{"formula": "Ba2Mg3Ga", "sg": "R-3m", "xc": "HSE06", "energy of formation [eV per atom]": -0.17}
{"formula": "scheelite-type BaWO4", "sg": "I41/a", "case": "-2% biaxial strain in the (001) plane", "xc": "r2SCAN", "remark": "without LO-TO splitting", "top optical phonon [cm⁻¹]": 945, "measured": "unstrained BaWO4 (I41/a): highest zone-centre phonon = 925 cm⁻¹ (spontaneous Raman)"}
{"formula": "Sc2ZrGa", "sg": "P4/mmm", "xc": "HSE06", "bulk modulus [GPa]": 81}
{"formula": "SnGeSiO6", "sg": "P312", "xc": "evGW0@r2SCAN", "theoretical smallest direct gap [eV]": 5.156}
{"formula": "Sn2ZrSe6", "sg": "R-3", "case": "-3.6% biaxial strain in the (0001) plane, other dimensions held", "xc": "r2SCAN+D3(BJ)", "lowest optical phonon at the zone centre (negative if imaginary) [cm⁻¹]": 15.96}
{"formula": "CaPt2GaGe", "sg": "I4mm", "xc": "HSE06", "energy of formation [eV per atom]": -0.86}
{"formula": "CoPdSi", "sg": "F-43m", "xc": "PBEsol+SOC", "density of states within about 0.2 eV of the Fermi level [states/eV per atom]": 0.641}
{"formula": "Li2O", "sg": "Fm-3m", "case": "+1.5% uniaxial strain along [001]", "xc": "BLYP", "static permittivity": 8.1, "measured": "unstrained Li2O (Fm-3m): static permittivity = 8.8 (polycrystal, 298 K)"}
{"formula": "Ba2SrMnReO8", "sg": "R3m", "xc": "HISS", "net moment [μB per atom]": 0.31}
{"formula": "CaMoS4", "sg": "I41/a", "xc": "PBEsol", "elastic Debye temperature [K]": 234.3}
{"formula": "Y2Ag2Se3S", "sg": "Cm", "xc": "r2SCAN0", "remark": "doubtful: it includes the strain energy of another functional's geometry", "energy of mixing from YAgS2 and YAgSe2 in the C2/m structure [meV/atom]": 2.525}
{"formula": "BeO", "sg": "I4/m", "xc": "r2SCAN+D3(BJ)", "remark": "without LO-TO splitting", "top optical phonon [cm⁻¹]": 1077, "measured": "BeO (bromellite, P63mc): highest zone-centre phonon = 1097 cm⁻¹ (Raman)"}
{"formula": "1T-HfS2", "sg": "P-3m1", "case": "+4.5% shear strain between [1-100] and [11-20]", "xc": "PET-OMAD-S+D3(BJ) (machine-learned potential)", "mean lattice thermal conductivity at 300 K [W/(m K)]": 11.69, "lattice thermal conductivity across the c axis at 300 K [W/(m K)]": 15.76, "lattice thermal conductivity along the c axis at 300 K [W/(m K)]": 3.544, "mean lattice thermal conductivity at 300 K with a single isotope of each element [W/(m K)]": 11.79}
{"formula": "MoW3O12", "sg": "Pm", "xc": "PBEsol", "remark": "without LO-TO splitting", "top optical phonon [cm⁻¹]": 1031}
{"formula": "In5AlN4As2", "sg": "P3m1", "xc": "PBEsol", "energy of formation [eV per atom]": 0.05}
{"formula": "ScAlN2", "sg": "C2/m", "xc": "PBEsol", "energy of formation [eV per atom]": -1.58}
{"formula": "RhGeO4", "sg": "Cmmm", "xc": "TPSS", "remark": "doubtful: it includes the strain energy of another functional's geometry", "energy of formation [eV per atom]": -1.19}
{"formula": "Mo3Au2", "sg": "I4/mmm", "xc": "SevenNet-l3i5 (machine-learned potential)", "shear modulus (Hill average) [GPa]": 38.22, "Young's modulus (Hill average) [GPa]": 107.7, "elastic constant C11 [GPa]": 208.0, "elastic constant C12 [GPa]": 197.2, "elastic constant C13 [GPa]": 166.3, "elastic constant C33 [GPa]": 324.4}
{"formula": "Cs2AuBr", "sg": "R3m", "xc": "PET-MAD-S 1.6 (machine-learned potential)", "lowest optical phonon at the zone centre (negative if imaginary) [cm⁻¹]": 43.19}
{"formula": "Al3Ga2NPAs3", "sg": "Cm", "xc": "GW (G0W0@HSE06)", "theoretical band gap [eV]": 1.58}
{"formula": "TiNbGaAl", "sg": "Pmmm", "case": "-2% biaxial strain in the (100) plane", "xc": "PET-OMat-S (machine-learned potential)", "remark": "without LO-TO splitting", "top optical phonon [cm⁻¹]": 325}
{"formula": "Nb2SnS2Se4", "sg": "P3m1", "xc": "rVV10", "elastic constant C33 [GPa]": 47.54, "elastic constant C44 [GPa]": 12.83, "Poisson's ratio (Hill average)": 0.253}
{"formula": "Mg4PtPdGe2", "sg": "P-6m2", "xc": "PET-OMat-S (machine-learned potential)", "volume [Å³ per atom]": 18.1}
{"formula": "InAl3N3P", "sg": "P3m1", "xc": "r2SCAN", "remark": "without LO-TO splitting", "top optical phonon [cm⁻¹]": 738}
{"formula": "Mg5SSe4", "sg": "I4/mmm", "case": "+1.5% biaxial strain in the (001) plane, other dimensions held", "xc": "CAM-B3LYP", "remark": "doubtful: the k-mesh, or the interpolation on it, may be too coarse", "theoretical band gap [eV]": 6.04}
{"formula": "ScInSb2S6", "sg": "R3m", "case": "+1.5% biaxial strain in the (0001) plane", "xc": "GW (G0W0@PBEsol)", "theoretical band gap [eV]": 1.05}
{"formula": "AgHSe", "sg": "Aem2", "case": "+2% biaxial strain in the (100) plane", "xc": "HSE06+D3(BJ)", "remark": "doubtful: it relaxed to a cell whose proportions differ from the given one's by over 8%", "volume [Å³ per atom]": 19.9}
{"formula": "K2SCl4", "sg": "I4/mmm", "xc": "HSE06", "volume [Å³ per atom]": 30.5}
{"formula": "YScIn2N4", "sg": "P4mm", "xc": "PET-OMAD-S (machine-learned potential)", "volume [Å³ per atom]": 12.7}
{"formula": "GaAl2BN4", "sg": "I-42m", "case": "-1% biaxial strain in the (001) plane", "xc": "r2SCAN", "lowest optical phonon at the zone centre (negative if imaginary) [cm⁻¹]": 270.6, "mean lattice thermal conductivity at 300 K [W/(m K)]": 85.94, "lattice thermal conductivity across the c axis at 300 K [W/(m K)]": 91.45, "lattice thermal conductivity along the c axis at 300 K [W/(m K)]": 74.92, "mean lattice thermal conductivity at 300 K with a single isotope of each element [W/(m K)]": 90.54}
{"formula": "Ba2CoO3", "sg": "Immm", "xc": "LDA", "density of states within about 0.4 eV of the Fermi level [states/eV per atom]": 0.623, "spin polarisation near the Fermi level [%]": -82.07, "largest spin moment on one atom [μB]": 1.386}
{"formula": "In4NP2As", "sg": "R3m", "case": "at 6 GPa", "xc": "HSE06", "density of states within about 0.2 eV of the Fermi level [states/eV per atom]": 0.042}